Calculated properties

orthorhombic BaAg$_{2}$ZnSn (space group Imm2, no. 44) was studied in PBEsol, where its average volume per atom equals 23.9 A^3/atom.

HfRuFe4 (space group F-43m) was studied in r2SCAN, where its average volume per atom equals 13.6 A^3/atom.

monoclinic RhTeS$_{2}$ (space group C2/m, no. 12) ((001) biaxial strain, ε = +2.4%) was studied in N12, where its average volume per atom equals 21.2 A^3/atom.

Within PBEsol, tetragonal thorium nitride bromide (ThNBr) (space group P4/nmm, no. 129) (remark: doubtful: it relaxed to a cell whose proportions differ from the given one's by over 8%) is found to have an average volume per atom of 20.6 A^3/atom.

tetragonal MgAuPd$_{2}$ (space group P4/mmm, no. 123) was studied in MS1, where its average volume per atom equals 15.5 A^3/atom.

As measured, unstrained ZnSe (P63mc) has a volume of 22.39 Å³/atom (diffraction). Within PBEsol, wurtzite zinc(II) selenide ((10$\bar{1}$0) biaxial strain, ε = -3%) is found to have an average volume per atom of 21.7 A^3/atom.

Within r2SCAN, BaCdCuAs2 (space group I-4m2) is found to have an average volume per atom of 23.6 A^3/atom.

Within HSE06, trigonal PbCdSnS$_{3}$ (space group P3m1, no. 156) ((0001) biaxial strain, ε = +0.75%) is found to have an average volume per atom of 23.9 A^3/atom.

Cs2K3NaH4F2 (space group C2) was studied in PBEsol, where its average volume per atom equals 22.8 A^3/atom.

Ni3InSn2 (space group P6/mmm) (-3% biaxial strain in the (0001) plane) was studied in SG4, where its average volume per atom equals 16.1 A^3/atom.

monoclinic In$_{3}$GaAlN$_{5}$ (space group Cm, no. 8) (pressure: 4 GPa) was studied in PET-OMat-S (machine-learned potential), where its average volume per atom equals 13.6 A^3/atom.

Within WC, orthorhombic Cu$_{2}$In (space group Cmcm, no. 63) (pressure: 4 GPa) is found to have an average volume per atom of 14.4 A^3/atom.